DFT results

compound & symmetry & case & functional & remark & result & expt. \\
\hline
stannite copper cadmium germanium selenide & - & Rh on the Ge site (Rh$_\text{Ge}$), 1/4 substitution & r2SCAN meta-GGA & - & length of lattice vector a 5.772 angstrom; length of lattice vector c 11.03 angstrom; ⟨d⟩ from the doped site to its 4 NNs 2.381 angstrom; change in average atomic volume -0.516 % & - \\
Fe7B3 & P63mc & neutral B-on-Fe antisite (site 1 of 3), 40-atom cell, Fe-rich & OFR2 & doubtful: it includes the strain energy of another functional's geometry & defect formation enthalpy ΔH$_f$ 3.0 eV & - \\
Ag$_4$Hg$_2$Sn$_2$SeS$_3$Te$_4$ & Cm, monoclinic & - & PET-OMAD-S (machine-learned potential) & - & bulk modulus 46 GPa & - \\
RhCo & I4$_1$/amd, tetragonal & (1 0 0) slab, 7.2-Å-thick slab & HSE06 hybrid DFT & - & DOS within ~0.2 eV of E$_F$ 0.381 states/eV per atom; near-E$_F$ spin polarization -34.99 %; maximum spin magnetic moment on a single atom 2.263 μB & - \\
MnGeTe$_3$ & R-3, rhombohedral & sheet, number of layers: 1 & HSE12 & - & net spin moment 0.8 μB per atom & - \\
Mo$_2$P$_3$As & Cm, monoclinic & - & BEEF-vdW & - & DOS within ~0.2 eV of E$_F$ 0.172 states/eV per atom & - \\
CoNiGe & Pmc2$_1$, orthorhombic & - & PET-OMat-S (machine-learned potential) & - & ΔE$_f$ -0.2 eV/atom & - \\
HfSnTe4 & P3m1, no. 156 & Sn-site Pb (PbSn), sublattice concentration 1/4 & r2SCAN+D3(BJ) & - & DOS within ~0.4 eV of E$_F$ 0.315 states/eV per atom & - \\
gallium tantalate & I4$_1$md, tetragonal & - & AK13 & - & calculated largest energy gap near the Fermi level 3.239 eV; calculated occupied-unoccupied gap 3.239 eV & GaTaO4 (P2/c): band gap = 4.61 eV (powder, diffuse reflectance) \\
HfMo$_2$N$_3$ & P6$_3$22, hexagonal & (10-10) slab, 8.7-Å-thick slab & HSE06 hybrid DFT & doubtful: the differences between the cells may be largely numerical noise or rounding & work function Φ 3.2 eV & - \\
B2PSb & R3m & Ge substituting for P (site 2 of 2), 1 in 18 & r2SCAN+SOC & doubtful: it includes the strain energy of another functional's geometry & energy of substitution 0.7 eV & - \\
Fe2PtAl3 & P4/mmm & (110) surface, 8.2 Å film & DFT-LDA & - & work function Φ 4.9 eV & - \\